Task: estimate the r2SCAN+SOC result for rhombohedral NaGaIn2I6 (R-3, no. 148).
Answer: hole conductivity effective mass (directional harmonic mean) 2.615 m₀

Task: estimate the r²SCAN result for W5Mo4 (C2/m).
Answer: a 9.994 Å, cell parameter along the b axis 3.159 Å, lattice parameter c 9.487 Å, theoretical density 15.23 g/cm3, mean nearest-neighbor separation 2.735 Å and interaxial angle β in the conventional cell 108.5 °

Q: What does HLE17 give for orthorhombic In2O3 (Pbcn, no. 60) (+3% (010) biaxial strain)?
A: The theoretical Eg^dir is 1.683 eV.
Measurements on unstrained In2O3 (bixbyite, Ia-3) find an optical gap of 3.71 eV.

Task: estimate the r²SCAN result for Mo3WO12 (P1) (+3% biaxial strain in the (001) plane, other dimensions held).
Answer: average high-frequency dielectric constant 5.092 and directionally averaged long-wavelength refractive index 2.256

Q: What does HSE06 give for ZrSn2 (Cmcm) (remark: without LO-TO splitting)?
A: The highest-frequency Γ mode without LO–TO splitting is 200 1/cm.

Q: What does evGW0@r2SCAN give for Ba3SrC8 (C2)?
A: The theoretical electronic band gap is 4.4 eV.

Task: estimate the HSE06 result for Bi2ScAlO6 (R3) (remark: doubtful: it includes the strain energy of another functional's geometry).
Answer: energy relative to the composition-weighted average of BiAlO3 and BiScO3 in their R3c forms 12.71 meV atom⁻¹

Q: What does GGA-PBEsol give for orthorhombic Nb11Os (Immm, no. 71) (P = 12 GPa) (remark: without LO-TO splitting)?
A: The highest-frequency Γ mode without LO–TO splitting is 263 1/cm.

Task: estimate the AM05 result for rhombohedral Au6As2O6SeS (R3, no. 146).
Answer: hole conductivity effective mass (directional harmonic mean) 1.134 m₀

Q: What does rVV10 give for rhombohedral TiNBr (R-3m, no. 166) (same cell size and shape as ZrNBr)?
A: The lowest zone-center optical phonon frequency (negative if imaginary) is 75.05 1/cm.

Q: What does r²SCAN give for MnP-type NiSi (Pnma, no. 62) (+1% [100] uniaxial strain)?
A: The a is 5.187 Å, the cell parameter along the b axis is 3.299 Å, the lattice parameter c is 5.584 Å, the theoretical density is 6.032 g/cm3, the mean nearest-neighbor separation is 2.269 Å and the shortest Ni–neighbor distance in the first coordination shell is 2.269 Å.
Experimentally, NiSi (Pnma) has a = 5.15, b = 3.35, c = 5.6 Å (powder, X-ray diffraction, on the paper's own axes). Experimentally, unstrained NiSi (B31 (MnP type), Pnma) has a density of 5.86 g/cm³.

Q: What does GGA-PBEsol give for tetragonal Ni8Ga (I4/mmm, no. 139)?
A: The transverse elastic wave velocity in the polycrystal is 3.187 km s⁻¹ and the Debye temperature ΘD from the average sound velocity is 482.8 K.